Within DFT-r2SCAN, RhPt3Zn (Cmcm, #63) is found to have an interband contribution to ε2 at 0.5 eV of 111, an interband contribution to ε2 at 0.75 eV of 79, an interband contribution to ε2 at 1 eV of 62, an interband contribution to ε2 at 1.25 eV of 53, an interband contribution to ε2 at 1.5 eV of 43 and an interband contribution to ε2 at 2 eV of 32.
Within DFT-r2SCAN, YOsRhSi2 (I-4m2, #119) is found to have a DOS at EF with SOC of 0.31 per eV per atom and a cohesive energy Ec including the spin-orbit interaction of 6.29 eV/atom.
Within DFT-r2SCAN, Nb3Mn3Ge2Si (P-62m, #189) is found to have a stiffness coefficient c11 of 282 GPa, a stiffness coefficient c12 of 85.0 GPa, a stiffness coefficient c13 of 114 GPa, a stiffness coefficient c33 of 239 GPa and a stiffness coefficient c44 of 130 GPa.
Ni3Zn (Pm-3m, #221) was studied in DFT-r2SCAN, where its Ni 3d PDOS at EF (states/eV/Ni atom) equals 0.65 and its Zn 3d PDOS at EF (states/eV/Zn atom) equals 0.020.
Within DFT-r2SCAN, Hf4NbZn3 (P4/mmm, #123) is found to have a Bader partial charge averaged over Hf sites of 0.95 e, a Bader partial charge averaged over Nb sites of -0.63 e and a Bader partial charge averaged over Zn sites of -1.06 e.
Within DFT-r2SCAN, NH4AlBP2O8(OH) (P2_1/c, #14) is found to have an electron mass 5° off the [10−1] direction of 0.56 m₀ and a me* perpendicular to that axis of 0.60 m₀.
Within r2SCAN+rVV10, Ba2Ag2S3 (C2/m, #12) is found to have an average Bader volume of Ag of 20.0 Å³, an average Bader volume of Ba of 26.1 Å³ and an average Bader volume of S of 27.8 Å³.
RbK2Hg2Br7 (I4/mmm, #139) was studied in r2SCAN+rVV10, where its number of electrons in occupied 4p states per Br atom equals 5.6 and its DOS-weighted average of E − E_VBM over occupied Br 4p states equals -1.67 eV.
TiTaVRh (P4mm, #99) was studied in DFT-r2SCAN, where its magnetization M equals 0.0 μ_B/atom.
SrMg2FeH8 (P-3m1) was studied in r2SCAN shifted to the HSE06 gap, where its threshold energy for direct absorption of 1 per micrometer equals 4.32 eV, its calculated onset energy in excess of the band gap Eg equals 0.46 eV, its threshold energy for direct absorption of 10 per micrometer equals 5.80 eV, its direct-transition absorption coefficient α(589 nm) equals 0.00 per μm and its ideal PCE at 0.5 μm absorber thickness (direct transitions only) equals 0.0 %.
Within r2SCAN+U+rVV10, TiVI6 (P-31m, #162) is found to have a valence-band hole effective mass within the ab plane of 14 m₀ and a hole effective mass along c of 0.73 m₀.
Within DFT-r2SCAN, TaCu (P4/nmm, #129) is found to have a bulk elastic modulus of 187 GPa.
Sr4BiAsI2 (P2/m, #10) was studied in r2SCAN+rVV10 shifted to the HSE06 gap, where its long-wavelength index of refraction equals 2.46, its clamped-ion dielectric permittivity ε(∞) equals 6.03, its index of refraction at 589 nm equals 2.93, its long-wavelength Δn equals 0.038, its Δn(589 nm) equals 0.245 and its threshold energy for direct absorption of 1 per micrometer equals 1.83 eV.
ScZrCSe (P-6m2) was studied in DFT-r2SCAN, where its density of states at the Fermi energy equals 0.48 per eV per atom.
Within DFT-r2SCAN, La2Pd3Al (P63/mmc) is found to have a C_abs/V of a small sphere in water (400–700 nm) of 17 μm²/μm³ and a C_abs/V of a small sphere in water (700–1350 nm) of 4.6 μm²/μm³.
Within DFT-r2SCAN, Li2RuO4 (P4122) is found to have an average Bader volume of Li of 3.1 Å³, an average Bader volume of Ru of 9.4 Å³ and an average Bader volume of O of 14.3 Å³.
WSeS (P-6m2, #187) was studied in GW (G₀W₀@r2SCAN), where its calculated bandgap energy equals 1.2 eV. In experiments on WSeS (P3m1), the optical gap is 1.9 eV (film, 1 layer, 0 K, photoluminescence).
Within DFT-r2SCAN, Rh4BiSb12 (Im-3, #204) is found to have an atomic volume of 24 Å³/atom.
Within DFT-r2SCAN, AcRh3Sn2 (P6/mmm) is found to have a density of states at the Fermi energy of 0.34 per eV per atom.
Within DFT-r2SCAN, LaRuAsN (P4/nmm, #129) is found to have a lightness in the CIE L*a*b* color space of 66, an a* value of -1, a CIELAB b* of -2 and a CIELAB chroma C* of 2.
Within r2SCAN+rVV10, K3PuSe4 (P2/c, #13) is found to have a Pu spin moment magnitude (with SOC) of 3.70 μB and a Se spin moment magnitude (with SOC) of 0.18 μB.
Within DFT-r2SCAN, LiH2PO4 (Pna21) is found to have a shear elastic modulus of 20.3 GPa, an E-modulus of 50.8 GPa, a Poisson's ratio (μ) of 0.25, a density of 2.12 g/cm^3, a bulk modulus (K) of 33.7 GPa and a universal elastic anisotropy (AU) of 0.26. In experiments on it, the density is 2.03 g/cm³.
SrAgGa4 (Cmcm, #63) was studied in DFT-r2SCAN, where its interband contribution to ε2 at 3 eV equals 11 and its interband contribution to ε2 at 5 eV equals 3.9.
TaMnFeGe (F-43m, #216) was studied in DFT-r2SCAN, where its atomic volume equals 13 Å³/atom.